- KAuCl3 (space group I4/mmm, #139): HSEsol atomic volume 28 Å³/atom
- YIn3Cl6 (space group P2_1, #4): r2SCAN+rVV10 atomic volume 30 Å³/atom
- ScOs2Sb (space group Fm-3m, #225): r2SCAN+rVV10 atomic volume 16 Å³/atom
- NaTi2O4 (space group P2_1/m, #11): r2SCAN+U atomic volume 12 Å³/atom [experiment: NaTi2O4 (Pnma): volume 10.51 Å³/atom (diffraction)]
- CuNiCr4S8 (space group F-43m): DFT (r2SCAN) atomic volume 17 Å³/atom
- CsRb2Au(N3)2 (space group P4/nbm): r2SCAN+rVV10 atomic volume 22 Å³/atom
- LaAu4Sb2 (space group R-3m): DFT (r2SCAN) atomic volume 23 Å³/atom
- Mo2IrB6 (space group Cmcm, #63): DFT (r2SCAN) atomic volume 9 Å³/atom
- alpha-bismuth selenide: DFT (PBE) atomic volume 32 Å³/atom [experiment: volume 28.38 Å³/atom (diffraction)]
- Ba3TiTc2O9 (space group Amm2): DFT (r2SCAN) atomic volume 13 Å³/atom
- Bi3CuTe4Br2 (space group P31m): r2SCAN+rVV10 atomic volume 34 Å³/atom
- palladium sulfate (space group Im-3m, #229): DFT (r2SCAN) atomic volume 21 Å³/atom
- Ba3W2Mo2O12 (space group P-4m2): r2SCAN+U atomic volume 14 Å³/atom
- copper iron selenide (space group R3m, #160): r2SCAN+rVV10 atomic volume 21 Å³/atom [experiment: CuFeSe2 (P-42c): volume 21.12 Å³/atom (diffraction)]
- PtO(OH) (space group Pmn2_1, #31): hybrid DFT (HSE06) atomic volume 10 Å³/atom
- Mg3Mn4O8 (space group R-3m, #166): r2SCAN+U atomic volume 11 Å³/atom
- Li5CuTe3 (space group Imm2, #44): DFT (r2SCAN) atomic volume 22 Å³/atom
- KMgSb (space group P4/nmm): r2SCANh atomic volume 32 Å³/atom [experiment: volume 31.65 Å³/atom (diffraction)]
- MnScAlO4 (space group R3m, #160): r2SCAN+U atomic volume 11 Å³/atom
- CoMn2Fe3O8 (space group R-3m): r2SCAN+U atomic volume 11 Å³/atom
- Cs7Fe2F11 (space group Cmmm, #65): r2SCAN+U atomic volume 22 Å³/atom
- Gd6Ni2Sn (space group Immm): DFT (r2SCAN) atomic volume 26 Å³/atom
- Li3U4O12 (space group R3): DFT (r2SCAN) atomic volume 13 Å³/atom
- BaRuOsO6 (space group P2/m, #10): DFT (r2SCAN) atomic volume 15 Å³/atom
- NaMoO2 (space group R-3m): DFT (PBE) atomic volume 11 Å³/atom
- NiFe(CN2)2 (space group P-6m2, #187): r2SCAN+rVV10 atomic volume 10 Å³/atom
- CeZr4N5 (space group R-3m, #166): DFT (PBE) atomic volume 13 Å³/atom
- Be2PtS3 (space group P-4m2): DFT (r2SCAN) atomic volume 16 Å³/atom
- ZnTa2N3 (space group Cm, #8): DFT (r2SCAN) atomic volume 10 Å³/atom
- cadmium sulfate (space group P6_222, #180): DFT (r2SCAN) atomic volume 14 Å³/atom [experiment: CdSO4 (Pmn21): volume 12.12 Å³/atom (diffraction)]
- Cs2NaLaP2 (space group P-4m2, #115): DFT (r2SCAN) atomic volume 35 Å³/atom
- K2MnSe2 (space group Ibam, #72): DFT (PBE) atomic volume 30 Å³/atom [experiment: volume 30.44 Å³/atom (diffraction)]